Simulation summary

* CaCo2As2, slab cut parallel to the (101) plane, thickness ≈ 11 Å, indices referred to the ordered cell, P substituted for the outermost As: rVV10 density of states within about 0.2 eV of the Fermi level 0.647 states/eV per atom, spin polarisation near the Fermi level 9.07 %, largest spin moment on one atom 0.286 μB
* MoGeO4 [Cmmm], (010) slab, 10.1 Å thick: DFT-r2SCAN (remark: not the ground state) density of states within about 0.2 eV of the Fermi level 0.252 states/eV per atom, spin polarisation near the Fermi level 80.74 %, largest spin moment on one atom 1.365 μB
* FeBiSbTe4 [R3m], 2D form, 2L: rev-vdW-DF2 density of states within about 0.2 eV of the Fermi level 0.754 states/eV per atom, spin polarisation near the Fermi level -53.95 %, largest spin moment on one atom 3.067 μB
* Cs2TiPCl [P-6m2]: WC density of states within about 0.2 eV of the Fermi level 0.546 states/eV per atom, spin polarisation near the Fermi level 82.86 %, largest spin moment on one atom 1.118 μB
* Pd2PtCo3O6 [C2/m], (100) slab, 4.9 Å thick: DFT-PBE density of states within about 0.2 eV of the Fermi level 1.035 states/eV per atom
* TaW6 [C2/m], (001) slab, 14.0 Å thick: DFT-PBEsol density of states within about 0.2 eV of the Fermi level 0.580 states/eV per atom
* MoPt [Pmma]: DFT-PBE density of states within about 0.2 eV of the Fermi level 0.708 states/eV per atom, mean Fermi velocity 3.797 10⁵ m/s
* AlCu [P4/mmm], (101) slab, 10.7 Å thick: DFT-PBEsol density of states within about 0.2 eV of the Fermi level 0.239 states/eV per atom
* A7 Sb, (0001) slab, 11.1 Å thick: PBEsol+SOC (remark: doubtful) density of states within about 0.2 eV of the Fermi level 0.082 states/eV per atom
* L12 Ni3Si, (111) slab, 8.1 Å thick: DFT-PBE density of states within about 0.2 eV of the Fermi level 1.029 states/eV per atom
* Co2AlSi2 [P-3m1], (11-20) slab, 3.9 Å thick: DFT-PBE density of states within about 0.2 eV of the Fermi level 0.660 states/eV per atom
* Ni3Zn2Sn2 [C2/m]: DFT (LDA) density of states within about 0.2 eV of the Fermi level 0.445 states/eV per atom
* Fe2CoNi [I4/mmm], (100) slab, 5.5 Å thick: DFT-PBE density of states within about 0.2 eV of the Fermi level 1.261 states/eV per atom, spin polarisation near the Fermi level -77.05 %, largest spin moment on one atom 2.932 μB
* Ti2NbCN2 [P-3m1], (10-10) surface, 5.3 Å film: DFT-PBE density of states within about 0.2 eV of the Fermi level 0.786 states/eV per atom
* Ni3Ga2Sb2 [C2/m], (001) slab, 5.1 Å thick: DFT-PBE density of states within about 0.2 eV of the Fermi level 0.819 states/eV per atom
* L10 NiZn [P4/mmm]: DFT (LDA) density of states within about 0.2 eV of the Fermi level 0.290 states/eV per atom
* NaZnSb [P4/nmm]: DFT-r2SCAN density of states within about 0.2 eV of the Fermi level 0.084 states/eV per atom
* CrSi [P2_13]: DFT-PBEsol density of states within about 0.2 eV of the Fermi level 1.046 states/eV per atom
* Ta2Co [I4/mcm]: DFT-PBE density of states within about 0.2 eV of the Fermi level 0.867 states/eV per atom
* C54 TiGe2, (100) slab, 6.3 Å thick: DFT-PBEsol density of states within about 0.2 eV of the Fermi level 0.859 states/eV per atom
* IrO2 [P4_2/mnm]: DFT-PBE density of states within about 0.2 eV of the Fermi level 0.478 states/eV per atom
* HfTiN [Cmmm], (010) slab, 14.9 Å thick: r2SCAN+rVV10 density of states within about 0.2 eV of the Fermi level 0.699 states/eV per atom
* B20-type MnGe: DFT-PBEsol (remark: doubtful) density of states within about 0.2 eV of the Fermi level 0.451 states/eV per atom, spin polarisation near the Fermi level -28.22 %
* HfTaC2 [R-3m], (10-10) slab, 5.5 Å thick: DFT-PBEsol density of states within about 0.2 eV of the Fermi level 0.554 states/eV per atom
* RuCo2 [P-3m1], (0001) slab, 6.2 Å thick: DFT (LDA) density of states within about 0.2 eV of the Fermi level 1.613 states/eV per atom, spin polarisation near the Fermi level -21.84 %, largest spin moment on one atom 1.246 μB
* LiBeIrCu [F-43m]: DFT-r2SCAN (remark: doubtful) density of states within about 0.2 eV of the Fermi level 0.209 states/eV per atom
* Ca2CuO3 [Immm], (010) slab, 5.7 Å thick: DFT-r2SCAN density of states within about 0.2 eV of the Fermi level 0.295 states/eV per atom
* TaVS5 [Pmm2], sheet, 1 layer: r2SCAN+D3(BJ) density of states within about 0.2 eV of the Fermi level 0.205 states/eV per atom
* Cu, slab cut parallel to the (110) plane, approximately 8 Å thick, with Au on the outermost Cu sites: DFT-PBEsol density of states within about 0.2 eV of the Fermi level 0.323 states/eV per atom
* Ni3Fe [I4/mmm]: DFT-PBEsol density of states within about 0.2 eV of the Fermi level 0.980 states/eV per atom, mean Fermi velocity 2.434 10⁵ m/s, spin polarisation near the Fermi level -68.27 %, largest spin moment on one atom 2.782 μB [experimental value: Ni3Fe (Pm-3m): ordered moment 2.97 μB (for Fe, neutron diffraction)]
* alpha-Ti [P63/mmc], (11-20) surface, 10.3 Å film: WC (remark: doubtful) density of states within about 0.2 eV of the Fermi level 1.169 states/eV per atom
* CoPt2NiSi2 [R3m], (11-20) slab, 7.7 Å thick: DFT-PBE density of states within about 0.2 eV of the Fermi level 0.701 states/eV per atom